Computed values

| crystal | symmetry | case | method | remark | electron effective mass [m_e] | experiment |
|---|---|---|---|---|---|---|
| Ga1 In2 N3 | Immm, #71 | - | AM05 | doubtful: the gap is so narrow that the bands may be inverted | 0.08 | - |
| CuAu-ordered In0.5Ga0.5P | P-4m2, #115 | (001) in-plane biaxial strain of -2% | rSCAN | - | 0.11 | In0.5Ga0.5P (alloy, F-43m): electron mass = 0.092 m_e (film, optically detected cyclotron resonance) |